PBEsol gives TiNbNi2Zn2 in P-3m1 (-2% axial strain in the [1-100] direction) an atomic volume of 13.0 Å^3/atom.
HSE06 gives scheelite zirconium germanate (biaxial ε∥ = +0.75%, (001) plane) a calculated bandgap energy of 5.74 eV.
r2SCAN-L gives trichromium silicide in Fm-3m (uniaxial [001] strain of +1.6%, laterally clamped) (remark: doubtful) a near-Fermi-level density of states (DOS, window half-width ≈ 0.2 eV) of 0.518 states/eV per atom, a mean Fermi speed of 2.657 10⁵ m/s, a spin polarization near the Fermi level of -88.21 %, a largest on-site spin moment of 1.671 Bohr magnetons, a strain-induced change in total energy of 1.960 meV per atom and a uniaxial stress (tension positive) of 4.731 GPa.
TM gives Ga2Al4N3As3 in Cm (-0.8% axial strain in the [100] direction) a near-Fermi-level density of states (DOS, window half-width ≈ 0.4 eV) of 0.066 states/eV per atom.
r²SCAN predicts that CrIr3 in Pm-3m (biaxial ε∥ = +1.5%, (110) plane) has an atomic volume of 14.1 Å^3/atom.
PBEsol gives LaGe2TaO8 in I-4 a min. optical phonon freq. at Γ (imag. as negative) of 68.14 1/cm, a direction-averaged optical dielectric constant of 5.093, a κl,avg (300 K) of 2.568 W m-1 K-1, a κ_lat ⊥ c at 300 K of 2.929 W m-1 K-1, a lattice thermal conductivity (κxx + κyy + κzz)/3 at 300 K with one isotope per element of 2.572 W m-1 K-1 and a static refractive index n(0) averaged over directions of 2.257.
vdW-DF-cx gives potassium tin tribromide in R3c a formation energy from the elements of -1.52 eV/atom.
PBEsol predicts that MgCdZn2SeS3 in Cm has a static k value of 8.9.
SevenNet-l3i5 (machine-learned potential) gives Sc2CAs in P63/mmc a bulk modulus B0 of 116 GPa.
PET-OMat-S (machine-learned potential) gives ScPt5Al2 in I4/mmm a stiffness matrix element C44 of 98.35 GPa, a Poisson's ratio from the Hill-averaged bulk and shear moduli of 0.308, an isotropic aggregate VP of 4.529 km/s, a polycrystalline transverse sound velocity of 2.386 km/s and a θD^el of 319.5 K.
HSE06 gives LiPdGa2 in Fm-3m a near-Fermi-level density of states (DOS, window half-width ≈ 0.2 eV) of 0.182 states/eV per atom and a mean Fermi speed of 12.95 10⁵ m/s.
PBEsol gives Ag2ZnGeS2Se2 in Fmm2 a min. optical phonon freq. at Γ (imag. as negative) of 36.59 1/cm.
mBEEF predicts that MgCd3S4 in R3m (-3% biaxial strain in the (10-10) plane) has a strain-induced change in total energy of 13.43 meV per atom and a mean in-plane normal stress in the tension-positive convention of -2.667 GPa.
rVV10 gives CuC2NH2Br in P-1 (remark: without LO-TO splitting) a highest phonon wavenumber at q = 0 (without LO–TO splitting) of 3109 1/cm.
HSE06 predicts that GeZr3C3Sn in Pmm2 (remark: doubtful: it includes the strain energy of another functional's geometry) has a formation energy from the elements of -0.04 eV/atom.
r2SCAN+D3(BJ)-ATM gives BaCaGa4O8 in Imm2 a direction-averaged optical dielectric constant of 3.317 and a static refractive index n(0) averaged over directions of 1.821.
TM predicts that GaAlN2 in P3m1 has a total energy with respect to the R3m structure of -8.99 meV per atom.
PBEsol predicts that In2Al3As3P2 in Imm2 (pressure: 8 GPa) has a min. optical phonon freq. at Γ (imag. as negative) of 39.06 1/cm.
HSE06+D3 gives InGa3Te3S in P3m1 (pressure: 2 GPa) a calculated lowest direct band-gap energy E_dir of 1.242 eV.
r²SCAN predicts that niobium monosulfide in P-6m2 (biaxial ε∥ = +1%, (10-10) plane) has a unit-cell parameter c of 3.347 Å, a density ρ of 6.559 g/cm3, a nearest-neighbor distance averaged over all atoms of 2.532 Å, a minimum first-shell coordination distance d_min of S of 2.532 Å, a maximum first-shell S–neighbour separation r_max of 2.541 Å and a strain perpendicular to the (10-10) plane of -0.787 %. Measurements on unstrained NbS (WC type, P-6m2) find a = 3.32, c = 3.23 Å (S-poor, in equilibrium with Nb, X-ray powder diffraction).
LDA predicts that CaLaSbTe in R3m has a formation energy from the elements of -1.42 eV/atom.
r²SCAN predicts that TiNb2Mo3 in Cmm2 (biaxial ε∥ = +1.2%, (100) plane) has a cell parameter a of 3.165 Å, a cell parameter along the b axis of 4.595 Å, a unit-cell parameter c of 13.83 Å, a density ρ of 8.611 g/cm3, a nearest-neighbor distance averaged over all atoms of 2.733 Å and a minimum first-shell coordination distance d_min of Mo of 2.697 Å.
PBEsol gives MgMoN2 in P63mc a formation energy from the elements of -0.70 eV/atom.
LAK gives rutile vanadium dioxide (-1% axial strain in the [110] direction) a calculated bandgap energy of 0.00 eV. As measured, unstrained VO2 (P21/c) has an optical gap of 0.6 eV (threshold of d-d transitions, optical absorption).
PBEsol predicts that Cs2AgAuTiS4 in C222 has a formation energy from the elements of -1.02 eV/atom.
HSE06+D3(BJ) gives Sr2SnI6 in C2/m (biaxial ε∥ = -1.5%, (001) plane) a min. optical phonon freq. at Γ (imag. as negative) of 19.25 1/cm.
PBEsol predicts that Heusler Ni2ZnGe has an electrical resistivity at 300 K of 17.2 micro-ohm cm.
PBEsol predicts that lithium cesium sulfate in F-43m has an atomic volume of 16.8 Å^3/atom. When CsLiSO4 (Pnma) is measured, the volume is 16.19 Å³/atom (diffraction).
PBEsol gives Ag2SnGeBr6 in R3 a min. optical phonon freq. at Γ (imag. as negative) of 28.79 1/cm, a direction-averaged optical dielectric constant of 6.364 and a static refractive index n(0) averaged over directions of 2.523.
GW (G0W0@r2SCAN) predicts that ZnAlAsSe in R3m (biaxial ε∥ = -0.5%, (0001) plane) has a calculated bandgap energy of 2.71 eV.
LDA gives Cs3RbTe2 in P-4m2 (biaxial ε∥ = +1.5%, (001) plane) a strain-induced change in total energy of 1.410 meV per atom and a mean in-plane normal stress in the tension-positive convention of 0.300 GPa.
r²SCAN gives KTaF6 in R-3m a density ρ of 4.466 g/cm3, a nearest-neighbor distance averaged over all atoms of 2.021 Å, a cell parameter a of 7.552 Å, a unit-cell parameter c of 7.544 Å and a shortest Ta–X distance (X any atom) of 1.906 Å.